{"formula": "HfSnO4", "sg": "P4/mmm", "xc": "SevenNet-0 (machine-learned potential)", "volume [Å³ per atom]": 11.2}
{"formula": "NiAuAg6In4", "sg": "Cm, monoclinic", "case": "under biaxial strain of -1% in the (010) plane", "xc": "PET-OMAD-S (machine-learned potential)", "E_strained − E_unstrained [meV per atom]": 1.447, "mean in-plane stress σ_∥ (positive = tensile) [GPa]": -1.335}
{"formula": "Bi2Se3", "case": "sheet", "xc": "CHGNet 0.3.0 (machine-learned potential)", "average in-plane Young's modulus of the sheet [N/m]": 2.22}
{"formula": "La2Ni2GaAs", "sg": "Imm2", "case": "+0.5% biaxial strain in the (001) plane", "xc": "PBEsol", "distance from gallium to the furthest atom in its first coordination sphere [Å]": 2.417, "lattice strain perpendicular to the (001) planes [%]": -0.590}
{"formula": "AgLi7O4", "sg": "Cm", "xc": "PBEsol", "remark": "doubtful", "orientationally averaged effective hole mass (harmonic average) [m₀]": 4.681}
{"formula": "Al2TaNbS8", "sg": "C2, monoclinic", "case": "under biaxial strain of -1.5% in the (001) plane", "xc": "PBEsol", "distance from niobium to the furthest atom in its first coordination sphere [Å]": 2.279, "lattice strain perpendicular to the (001) planes [%]": 1.183}
{"formula": "HfPtS4", "sg": "P2/m", "xc": "vdW-DF-C09", "orientationally averaged effective hole mass (harmonic average) [m₀]": 0.523}
{"formula": "Hf2ZrRuN4", "sg": "Pmmm", "case": "-1.6% biaxial strain in the (001) plane", "xc": "PBE", "volume [Å³ per atom]": 11.2}
{"formula": "MgSiO3", "sg": "C2/m", "case": "-1% biaxial strain in the (001) plane", "xc": "PBEsol", "distance from silicon to the furthest atom in its first coordination sphere [Å]": 1.620, "lattice strain perpendicular to the (001) planes [%]": 0.781}
{"formula": "CuZnSe2", "sg": "R3m, rhombohedral", "case": "under biaxial strain of +1% in the (0001) plane", "xc": "LAK", "mean density of states in a window of roughly ±0.2 eV centred on E_F [states/eV per atom]": 0.503, "Fermi-surface average of v_F [10⁵ m/s]": 4.355}
{"formula": "SiGe", "sg": "P21", "xc": "GFN1-xTB (tight binding)", "compression modulus [GPa]": 60}
{"formula": "ZrSe2 (zirconium diselenide)", "sg": "Fm-3m, cubic", "xc": "PBEsol", "volume [Å³ per atom]": 23.0}
{"formula": "KYS2", "sg": "R-3m", "xc": "HSE06", "calculated electronic band gap [eV]": 3.36, "observed": "KYS2 (R-3m): band gap = 4.01 eV (doped, band edge in photoluminescence excitation)"}
{"formula": "A15 Nb3Rh", "xc": "LDA (VWN)", "mean density of states in a window of roughly ±0.2 eV centred on E_F [states/eV per atom]": 0.789}
{"formula": "BiNbTe4", "sg": "Imma", "case": "+1% biaxial strain in the (010) plane", "xc": "LAK", "remark": "doubtful: the gap is so narrow that the bands may be crossed or inverted", "calculated E_g^dir [eV]": 0.071}
{"formula": "alpha-silicon nitride", "case": "under biaxial strain of +1.6% in the (0001) plane", "xc": "PET-MAD-S 1.6+D3(BJ) (machine-learned potential)", "E_strained − E_unstrained [meV per atom]": 7.813, "mean in-plane stress σ_∥ (positive = tensile) [GPa]": 7.449}
{"formula": "Mg2ZrO4", "sg": "Fd-3m, cubic", "xc": "MACE-MPA-0 (machine-learned potential)", "shear modulus (VRH average) [GPa]": 53.04, "aggregate Young's modulus Y (VRH) [GPa]": 140.2, "C11 [GPa]": 182.5, "C12 [GPa]": 105.3, "C44 [GPa]": 65.64, "Poisson's ratio ν_H in the Hill approximation": 0.322}
{"formula": "α-tantalum hemicarbide", "sg": "P-3m1, trigonal", "case": "under biaxial strain of +1.2% in the (0001) plane", "xc": "PBEsol", "total DOS at the Fermi energy [states/eV per atom]": 0.234, "Fermi-surface average of v_F [10⁵ m/s]": 4.206, "E_strained − E_unstrained [meV per atom]": 6.913, "mean in-plane stress σ_∥ (positive = tensile) [GPa]": 6.667}
{"formula": "CdNb2Se6", "sg": "P42/mnm", "xc": "SevenNet-0 (machine-learned potential)", "formation energy [eV per atom]": -0.51}
{"formula": "MgCo6P4", "sg": "P-6m2", "case": "-1% uniaxial strain along [0001]", "xc": "r²SCAN", "mean density of states in a window of roughly ±0.4 eV centred on E_F [states/eV per atom]": 0.547, "E_strained − E_unstrained [meV per atom]": 0.718, "applied uniaxial stress (σ > 0 for tension) [GPa]": -2.322}
{"formula": "B8 barium oxide", "case": "ε_biax = +1% in the (0001) plane, all other strains zero", "xc": "GW (G₀W₀@PBEsol)", "calculated E_g^dir [eV]": 3.732, "observed": "unstrained BaO (NaCl type, Fm-3m): smallest direct gap = 3.98 eV (single crystal, 2 K, direct gap at X point)"}
{"formula": "Sn2SSe", "sg": "Amm2, orthorhombic", "xc": "rVV10", "orientationally averaged effective hole mass (harmonic average) [m₀]": 0.117}
{"formula": "InGaPAs", "sg": "Pmm2, orthorhombic", "xc": "PBEsol", "lowest ω_opt(Γ) (< 0 if imaginary) [cm-1]": 67.72}
{"formula": "Ti2CuZnSi4", "sg": "P-4m2, tetragonal", "case": "under biaxial strain of +2.4% in the (110) plane", "xc": "PBEsol", "lattice strain perpendicular to the (110) planes [%]": -0.865}